Simulation summary

orthorhombic MgLu₃Rh₃Cu₂ (Amm2) ((001) in-plane biaxial strain of -1.6%) was studied in DFT-r2SCAN, where its lattice constant a equals 3.860 Å, its lattice constant b equals 11.64 Å, its lattice constant c equals 7.069 Å, its density equals 10.30 g/cm³, its mean distance to the nearest neighbour equals 2.646 Å and its shortest distance from Rh to its first shell of neighbours equals 2.541 Å. triclinic C₇H₅NO₅ (P1̄) ((100) in-plane biaxial strain of +1.6%) was studied in HSE06+D3 (remark: doubtful: two programs disagree under rVV10), where its lattice constant a equals 5.001 Å. In experiments on C7H5NO5 (P-1), a = 5.125, b = 8.776, c = 9.267 Å (single crystal, 120 K, single-crystal diffraction, on the paper's own axes).